When AlGa₃N₄ (space group P3m1) (biaxially strained by +1.2% in the (0001) plane) is calculated with LDA, the calculated smallest direct gap is 2.452 eV. In experiments on AlGa3N4 (alloy, P63mc), the band gap is 3.95 eV (film, 106 nm, 300 K, spectroscopic ellipsometry).